zincblende cadmium selenide
functional: DFT (PBEsol)
shear modulus (VRH average): 15.35 GPa
Young's modulus E in the Hill approximation: 41.93 GPa
elastic modulus C11: 63.64 GPa
elastic modulus C12: 46.32 GPa
elastic modulus C44: 22.50 GPa
observed: CdSe (F-43m): Young's modulus 53 GPa (film, on GaSb (211)B substrate, nanoindentation); CdSe (P63mc): shear modulus 15 GPa (polycrystal, 298 K)

Ga2AlAs3 (space group P3m1)
functional: PET-MAD-S 1.6 (machine-learned potential)
shear modulus (VRH average): 40.16 GPa
Young's modulus E in the Hill approximation: 99.96 GPa
elastic modulus C11: 126.6 GPa
elastic modulus C12: 38.50 GPa
elastic modulus C13: 30.54 GPa
elastic modulus C33: 134.8 GPa

hexagonal Ag₃Co (space group P6̄m2)
functional: MACE-MPA-0 (machine-learned potential)
shear modulus (VRH average): 32.92 GPa
Young's modulus E in the Hill approximation: 88.99 GPa
elastic modulus C11: 160.1 GPa
elastic modulus C12: 96.09 GPa
elastic modulus C13: 57.76 GPa
elastic modulus C33: 159.3 GPa

TiTa2NbC4 (space group Cm)
functional: SevenNet-l3i5 (machine-learned potential)
shear modulus (VRH average): 173.6 GPa
Young's modulus E in the Hill approximation: 436.2 GPa

monoclinic ClNaO₃ (space group P2₁/m)
functional: DFT (PBEsol)
shear modulus (VRH average): 6.76 GPa
Young's modulus E in the Hill approximation: 18.57 GPa
isotropic Poisson ratio (VRH): 0.374
polycrystalline longitudinal sound velocity: 3.639 km/s
transverse acoustic velocity v_T in polycrystalline form: 1.631 km/s
observed: ClNaO3 (cubic, P213): shear modulus 13.8 GPa (298 K, Hill average of single-crystal constants, ultrasonic pulse), Poisson's ratio 0.271 (298 K, Hill average of single-crystal constants, ultrasonic pulse), longitudinal speed of sound 4.209 km/s (298 K, Hill average of single-crystal constants, resonance), transverse speed of sound 2.337 km/s (298 K, Hill average of single-crystal constants, resonance)

wurtzite gallium bismuthide
functional: DFT (PBEsol)
shear modulus (VRH average): 21.55 GPa
Young's modulus E in the Hill approximation: 55.23 GPa
elastic modulus C11: 73.56 GPa
elastic modulus C12: 31.25 GPa
elastic modulus C13: 20.42 GPa
elastic modulus C33: 88.03 GPa

hexagonal MoS₄Ti (space group P6̄m2)
functional: PBE+D3(BJ)
shear modulus (VRH average): 30.94 GPa
Young's modulus E in the Hill approximation: 78.20 GPa
elastic modulus C11: 187.1 GPa
elastic modulus C12: 59.53 GPa
elastic modulus C13: 10.49 GPa
elastic modulus C33: 58.74 GPa

orthorhombic O₅RuW (space group Amm2)
functional: CHGNet 0.3.0 (machine-learned potential)
shear modulus (VRH average): 50.60 GPa
Young's modulus E in the Hill approximation: 138.1 GPa
isotropic Poisson ratio (VRH): 0.364
polycrystalline longitudinal sound velocity: 6.089 km/s
transverse acoustic velocity v_T in polycrystalline form: 2.812 km/s
θ_D from the mean sound velocity: 395.8 K

hexagonal lithium bismuthide (Li₃Bi) (space group P6₃/mmc)
functional: DFT (PBE)
shear modulus (VRH average): 20.92 GPa
Young's modulus E in the Hill approximation: 49.29 GPa
elastic modulus C11: 64.73 GPa
elastic modulus C12: 14.27 GPa
elastic modulus C13: 1.78 GPa

trigonal ordered Mg₀.₇₅Hg₀.₂₅S₀.₂₅Te₀.₇₅ (space group P3m1)
functional: PET-OMat-S (machine-learned potential)
shear modulus (VRH average): 12.80 GPa
Young's modulus E in the Hill approximation: 34.41 GPa
elastic modulus C11: 54.79 GPa
elastic modulus C12: 30.07 GPa
elastic modulus C13: 26.19 GPa
elastic modulus C33: 57.17 GPa

tetragonal digallium pentatelluride (Ga₂Te₅) (space group I4/m)
functional: PET-OMat-S+D3(BJ) (machine-learned potential)
shear modulus (VRH average): 19.69 GPa
Young's modulus E in the Hill approximation: 46.52 GPa
elastic modulus C11: 49.55 GPa
elastic modulus C12: 5.91 GPa
elastic modulus C13: 12.07 GPa
elastic modulus C33: 62.53 GPa

orthorhombic Hf₂NbO₈W (space group Immm)
functional: MACE-MPA-0 (machine-learned potential)
shear modulus (VRH average): 70.01 GPa
Young's modulus E in the Hill approximation: 186.2 GPa
isotropic Poisson ratio (VRH): 0.330
polycrystalline longitudinal sound velocity: 5.785 km/s
transverse acoustic velocity v_T in polycrystalline form: 2.915 km/s
θ_D from the mean sound velocity: 416.1 K

trigonal Al₆Co₂Ni (space group P3̄m1)
functional: PET-OMat-S (machine-learned potential)
shear modulus (VRH average): 42.67 GPa
Young's modulus E in the Hill approximation: 113.6 GPa
elastic modulus C11: 168.7 GPa
elastic modulus C12: 83.24 GPa
elastic modulus C13: 84.56 GPa
elastic modulus C33: 166.3 GPa

Si2N2O (space group Cmc21)
functional: DFT (PBE)
shear modulus (VRH average): 93.94 GPa
Young's modulus E in the Hill approximation: 227.5 GPa
isotropic Poisson ratio (VRH): 0.211
polycrystalline longitudinal sound velocity: 9.688 km/s
transverse acoustic velocity v_T in polycrystalline form: 5.863 km/s
observed: shear modulus 92 GPa (ceramic, hot-pressed), Young's modulus 230 GPa (ceramic, extrapolated to zero porosity, MgO additive, ultrasonic phase comparison), Poisson's ratio 0.2 (polycrystal, 100% dense, ultrasonic pulse-echo overlap and resonance)

rhombohedral LaO₆Sc₃ (space group R3)
functional: DFT (PBE)
shear modulus (VRH average): 67.23 GPa
Young's modulus E in the Hill approximation: 174.9 GPa
elastic modulus C11: 270.6 GPa
elastic modulus C12: 127.7 GPa
elastic modulus C13: 89.20 GPa

GaAlAs2 (space group P3m1)
functional: r2SCAN+D4
shear modulus (VRH average): 45.18 GPa
Young's modulus E in the Hill approximation: 113.4 GPa
elastic modulus C11: 143.1 GPa
elastic modulus C12: 50.69 GPa
elastic modulus C13: 33.09 GPa